Computed values

[Stillinger-Weber (force field)] ordered Cd₀.₂Zn₀.₈Se₀.₈Te₀.₂ (R3m): volume = 24.8 Å³/atom
[r2SCAN-L] Ta₂CrIr (P4/mmm), ε_biax = -3.6% in the (001) plane: volume = 15.1 Å³/atom
[mBEEF] LaAu₂Al (R3̄m): volume = 22.3 Å³/atom
[PET-OMat-S (machine-learned potential)] RbAu₃Si (R3m), ε_biax = +0.5% in the (112̄0) plane: volume = 24.2 Å³/atom
[DFT-r2SCAN] Sc₄AsP₂Te (Cmmm): volume = 20.8 Å³/atom
[BEEF-vdW] NbWS₄ (P2/m): volume = 20.2 Å³/atom
[DFT-PBEsol] InAuAs2 (P2/m): volume = 21.7 Å³/atom
[DFT-PBEsol] BaCaS2 (R-3m), -0.8% biaxial strain in the (0001) plane: volume = 26.6 Å³/atom
[r2SCAN+D3(BJ)] M'-lutetium tantalate (P2/c): volume = 11.8 Å³/atom; vs experiment: volume 11.92 Å³/atom (diffraction)
[rVV10] SnZr₃STe₇ (P3m1), ε_biax = -3.6% in the (0001) plane: volume = 29.7 Å³/atom
[PET-OMAD-S (machine-learned potential)] Mg₂TaN₃ (C2/m): volume = 10.3 Å³/atom
[r2SCAN-L] ordered Hf₀.₅Zr₀.₅TaGe (I4mm): volume = 18.5 Å³/atom
[r2SCAN+rVV10] ZnPbP₂ (I4̄2d), ε_biax = +1% in the (001) plane: volume = 23.8 Å³/atom
[DFT-HSE06] BaCu₂SnS₃Se (P1): volume = 25.1 Å³/atom
[DFT-r2SCAN] CdPdAu₆ (I4/mmm): volume = 17.4 Å³/atom
[HISS+SOC] Pb3SnSeTe3 (P4/mmm), +2% biaxial strain in the (001) plane: volume = 33.4 Å³/atom
[DFT-r2SCAN] Hf₂InO (R3m): volume = 16.7 Å³/atom
[optB88-vdW] TaNb₂N₃ (Amm2): volume = 11.1 Å³/atom
[HSE03] SrMgAgSn₂ (I4̄m2): volume = 26.8 Å³/atom
[rVV10+U] Pb2ZnO2BrCl (Cm): volume = 21.5 Å³/atom
[PET-OMAD-S (machine-learned potential)] ordered SrSe₀.₅Te₀.₅ (R3̄m): volume = 32.8 Å³/atom
[MACE-MPA-0 (machine-learned potential)] Mn₃B₄ (Immm): volume = 7.5 Å³/atom; vs experiment: volume 8.24 Å³/atom (diffraction)
[DFT-HSE06] IrAsTe (Pmn2₁), ε_biax = -1% in the (100) plane: volume = 20.1 Å³/atom
[rVV10] NaTaOCl₄ (C2), ε_biax = -2.4% in the (100) plane: volume = 21.8 Å³/atom